According to DFT-r2SCAN, C15b-type YbCu$_4$In has a volume of 15 Å³/atom. Measurements on it find a volume of 15.28 Å³/atom (diffraction).
At the DFT-r2SCAN level, AcSi3 [P63/mmc] shows a volume of 21 Å³/atom.
At the phonons alone in PBEsol, with the spins held in order, at 300 K level, Co$_2$FeGa [Fm$\bar{3}$m] shows a phonon-limited resistivity at 300 K of 6.09 μΩ cm and a phonon-limited mean free path of electrons at 300 K of 22.1 nm. As measured, Co2FeGa (Fm-3m) has a resistivity of 20 μΩ cm (polycrystal, 295 K, DC four-terminal).
At the DFT (LDA) level, TlPbSb [P$\bar{6}$m2] shows a density of 10.52 g/cm³ and a states at Fermi level of 0.46 per eV per atom.
At the DFT-r2SCAN level, LiPdIn$_4$ [Pmma] shows a volume of 22 Å³/atom.
According to DFT-HSE06, RbAgCrO4 [P3m1] has a theoretical band gap of 3.3 eV.
At the r2SCAN+rVV10 level, Mg$_2$CdAs$_2$ [P$\bar{3}$m1] shows a density-of-states mass of the electrons of 0.75 mₑ, an electron mass in the lightest direction of 0.17 mₑ, an electron mass in the heaviest direction of 0.23 mₑ, an electrons' distance to the next band at their edge of 1.81 eV, a density-of-states mass of the holes of 1.96 mₑ and a hole mass in the lightest direction of 0.17 mₑ.
At the DFT-r2SCAN level, La$_3$ScO [Pm$\bar{3}$m] shows a density of 5.87 g/cm³, an energy above competing phases of 58 meV/atom, a cohesive energy of 4.96 eV/atom and a states at Fermi level of 0.81 per eV per atom.
At the DFT-r2SCAN level, LaGa$_2$ [P6/mmm] shows a phonon-limited resistivity at 300 K along the best direction of 44.23 μΩ cm, a ratio of the highest to the lowest resistivity by direction of 2.09, a phonon-limited resistivity at 77 K by Ziman's formula in r2SCAN of 11.33 μΩ cm, a rise of the phonon-limited resistivity with temperature at 300 K in r2SCAN of 0.344 % per K, a Drude lifetime of the electrons at 300 K in r2SCAN of 6.2 fs and a plasma energy in r2SCAN of 3.84 eV.
According to DFT-r2SCAN, KTl$_2$Bi [Fm$\bar{3}$m] has a density of 8.25 g/cm³, an energy above competing phases of 12 meV/atom, a cohesive energy of 2.07 eV/atom and a states at Fermi level of 0.14 per eV per atom.
According to r2SCAN+rVV10, RbScSe$_4$ [P4/nbm] has a volume of 26 Å³/atom.
According to r2SCAN+rVV10, CaV$_2$O$_6$ [C2/m] has a density of 3.26 g/cm³, an energy above competing phases of -4 meV/atom and a cohesive energy of 6.08 eV/atom.
At the r2SCAN+rVV10 level, LiBePdBr$_5$ [Pm] shows an exfoliation energy of 14.0 meV/Å².
At the DFT-r2SCAN level, Al2CO [Pna21] shows a volume of 11 Å³/atom.
At the r2SCAN with the coupling to phonons level, Ti$_5$N$_4$H [R$\bar{3}$m] shows a Sommerfeld coefficient γ in r2SCAN of 25.33 mJ/(mol K²).
According to r2SCAN's bands with HSE06's correction to the gap (without spin-orbit coupling), Cu3VO4 [I-42m] (temperature: 900, doping: 19) has a theoretical band gap of the bands used, negative for an overlap of 1.81 eV.